DFT (PBEsol) gives orthorhombic manganese monosulfide [Cmc2$_{1}$] (remark: doubtful) a directionally averaged hole effective mass (harmonic mean) of 1.224 m_e.
r2SCAN+rVV10 gives rhombohedral tricalcium tungstate [R$\bar{3}$] (+1% biaxial strain parallel to (0001)) a computed minimum direct band gap of 3.604 eV.
RPBE+U predicts that monoclinic Zn$_{2}$HfTiO$_{6}$ [C2/m] has an average volume per atom of 13.2 A^3/atom.
DFT (PBEsol) gives hexagonal elemental tin [P6$_{3}$/mmc] an average volume per atom of 34.9 A^3/atom. Experiment gives Sn (I41/amd) a volume of 27.06 Å³/atom (298 K, diffraction).
PET-OMAD-S (machine-learned potential) gives a two-dimensional structure of MoReSe$_{4}$ (+1% equibiaxial in-plane strain) a ΔE vs. the undeformed cell of 2.501 meV/atom and an average in-plane stress σ$_{2D}$ (+ tensile, − compressive) of 1.288 N/m.
DFT (PBE) predicts that rhombohedral cobalt monoaluminide [R$\bar{3}$m] ([11$\bar{2}$0] axis strained by +1.5%, remaining dimensions unchanged) has a net magnetic moment μ of 0.33 μB/atom.
DFT-LDA predicts that hexagonal ZnSnSeTe [P$\bar{6}$m2] has an average volume per atom of 30.8 A^3/atom.
DFT (PBE) predicts that Ag2PtO2 [R-3m] (remark: doubtful) has a ρ$_{calc}$ of 9.190 g/cm^3 and a unit cell dimension c of 28.94 Å.
DFT (PBE) gives cubic VCo$_{2}$Si [Fm$\bar{3}$m] an average volume per atom of 11.5 A^3/atom.
DFT (PBEsol) gives hexagonal Fe$_{7}$Ni [P$\bar{6}$m2] a length of lattice vector a of 2.432 Å, a unit cell dimension c of 15.53 Å, a ρ$_{calc}$ of 9.386 g/cm^3, an average nearest-neighbor distance of 2.380 Å, a minimum first-shell distance around Fe of 2.368 Å and a longest center-to-vertex distance in the Fe coordination polyhedron of 2.457 Å.
DFT (PBEsol) gives Ta5N6 [P63/mcm] (+4.5% biaxial strain in the (10-10) plane) an average volume per atom of 11.6 A^3/atom. Measurements on unstrained Ta5N6 (P63/mcm) find a volume of 10.92 Å³/atom (diffraction).
DFT (PBEsol) gives monoclinic Cd$_{3}$Hg$_{3}$SeTe$_{5}$ [Cm] (-1% uniaxial deformation along [100]) a length of lattice vector a of 23.38 Å, a length of lattice vector b of 4.593 Å, a unit cell dimension c of 7.871 Å, a ρ$_{calc}$ of 6.869 g/cm^3, an average nearest-neighbor distance of 2.757 Å and a minimum first-shell distance around Cd of 2.789 Å.
DFT-LDA predicts that B2 NaCl [Pm-3m] has a computed energy band gap of 3.96 eV. When NaCl (NaCl structure, Fm-3m) is measured, the band gap is 8.6 eV.
DFT (PBEsol) predicts that rhombohedral Fe$_{3}$Co$_{2}$O$_{5}$ [R$\bar{3}$m] has a length of lattice vector a of 3.062 Å, a unit cell dimension c of 34.70 Å, a ρ$_{calc}$ of 6.459 g/cm^3, an average nearest-neighbor distance of 2.104 Å, a minimum first-shell distance around Co of 2.095 Å and a longest center-to-vertex distance in the Co coordination polyhedron of 2.116 Å.
GFN1-xTB (tight binding) predicts that monoclinic Ga$_{3}$AlN$_{4}$ [Cm] (+1% biaxial strain parallel to (001)) has an average volume per atom of 12.9 A^3/atom.
LAK predicts that tetragonal Sr$_{2}$ScNbO$_{6}$ [I4/m] has an average volume per atom of 13.4 A^3/atom.
SevenNet-0 (machine-learned potential) gives Ba3SrZr2Hf2O12 [I4mm] (remark: without LO-TO splitting) a highest-frequency Γ mode without LO–TO splitting of 797 cm^-1.
SCAN predicts that Ir2Pd [I4/mmm] (-3% uniaxial strain along [001], other dimensions held) has a DOS near E$_{F}$ (about ±0.2 eV) of 1.099 states/eV per atom.
r2SCAN meta-GGA gives HfZr3CN3 [Amm2] (-3.6% uniaxial strain along [001]) an average volume per atom of 11.9 A^3/atom.
WC predicts that hexagonal Li$_{2}$CdSn [P$\bar{6}$m2] has a DOS near E$_{F}$ (about ±0.2 eV) of 0.472 states/eV per atom and a mean carrier speed at the Fermi energy of 8.636 10⁵ m/s.
DFT (PBEsol) gives orthorhombic magnesium metastannate [Pca2$_{1}$] an E$_{form}$ of -2.14 eV atom⁻¹.
PET-OMat-S (machine-learned potential) gives tetragonal CsLiCuF$_{4}$ [P4/mmm] an average volume per atom of 16.6 A^3/atom.
DFT (PBEsol) gives trigonal PbCdS$_{2}$ [P3m1] (in the unit cell of PbCdSe$_{2}$) a computed energy band gap of 1.29 eV.
DFT (PBEsol) gives monoclinic Cd$_{3}$SSe$_{2}$ [Cm] (-1.5% uniaxial deformation along [001]) a computed minimum direct band gap of 0.664 eV.
SevenNet-0 (machine-learned potential) gives orthorhombic VTaGe$_{4}$ [Pmc2$_{1}$] (+2% uniaxial deformation along [001]) a ΔE vs. the undeformed cell of 1.937 meV/atom and a uniaxial stress σ (positive in tension) of 1.902 GPa.
SevenNet-0 (machine-learned potential) predicts that monoclinic VPd$_{3}$Ni$_{2}$SiGe$_{2}$ [Pm] (+2.4% biaxial strain in (001), no Poisson relaxation) (remark: doubtful: it relaxed to a cell whose proportions differ from the given one's by over 8%) has a ΔE vs. the undeformed cell of 15.85 meV/atom and an average in-plane stress (tensile positive) of 7.227 GPa.
PBE+D3(BJ) predicts that Hg2ZnTe3 [C2] (remark: doubtful: the gap is so narrow that the bands may be inverted) has a directionally averaged hole effective mass (harmonic mean) of 0.447 m_e.
MACE-MPA-0 (machine-learned potential) gives orthorhombic GaAlNSb [Pmm2] (remark: doubtful: it relaxed to a cell whose proportions differ from the given one's by over 8%) a bulk modulus B$_{0}$ of 79 GPa.
DFT-LDA predicts that PbMgSSe [P3m1] has a directionally averaged hole effective mass (harmonic mean) of 0.570 m_e.
PBE+D3(BJ) predicts that cubic anhydrous zinc sulfate [F$\bar{4}$3m] has an average volume per atom of 20.4 A^3/atom. When ZnSO4 (Pnma) is measured, the volume is 11.55 Å³/atom (diffraction).
DFT (PBE) gives LiMg2Pt [Fm-3m] (remark: without LO-TO splitting) a highest-frequency Γ mode without LO–TO splitting of 377 cm^-1.
HSE06@PBE gives hexagonal Be$_{2}$InN$_{2}$Cl [P$\bar{6}$m2] (in the unit cell of Be$_{2}$YN$_{2}$Cl) a computed energy band gap of 2.04 eV.